First-principles data

According to r2SCAN, Bi6 Ca1 S4 in P-3m1, trigonal has a V/N of 30.3 Å³ per atom.
According to r2SCAN, Ir1 Re3 in P6_3/mmc, hexagonal has a net spin moment of 0.00 μB per atom.
At the r²SCAN+U level, Cs2 Ni2 O12 Se3 in P2_13, cubic shows a volumetric mass density of 4.77 g/cc and an energy above the lowest-energy combination of other phases of 12 meV/atom.
According to r2SCAN, Ca6 N14 Ta5 Ti3 in P-3m1, trigonal has a compression modulus of 220 GPa.
In experiments on BaMoO4 (I41/a), the volume is 16.67 Å³/atom (298 K, diffraction). According to r²SCAN+U, barium molybdate in P2_1/c, monoclinic has a V/N of 15.0 Å³ per atom.
At the r2SCAN level, the (210) facet of double perovskite Ba2ScTaO6 in Fm-3m, cubic shows a specific surface energy of 1.39 J/m².
According to r2SCAN, Ir2 Mg1 Se4 in Fd-3m, cubic has a rigidity modulus of 37 GPa and a Young's modulus of 99 GPa.
At the HSE06 level, CuBe2BSe4 in I-42m (temperature: 300) shows a c-axis κl at T = 300 K obtained by solving the BTE at the HSE06 level of 18.78 W/m-K.